When BaZn(BO3)F [P-6] is calculated with evGW0, the theoretical band gap is 6.82 eV. In the lab, it shows an optical gap of 5.56 eV (UV cut-off). When hexagonal TiNbAlC [P6₃mc] (gap: HSE06) is calculated with Meep, on r²SCAN, the mask's difference in best focus between two pitches is 6.7 nm and the contrast of the mask's dense lines is 93.4 %.